Formula	Symmetry	Case	observed	Theory	Calculated smallest direct gap [eV]
monoclinic hafnium oxide	P2_1/c, no. 14	-1% biaxial strain in the (001) plane	unstrained HfO2 (monoclinic, P21/c): smallest direct gap 5.61 eV (powder, 300 K, diffuse reflectance)	PBE	4.243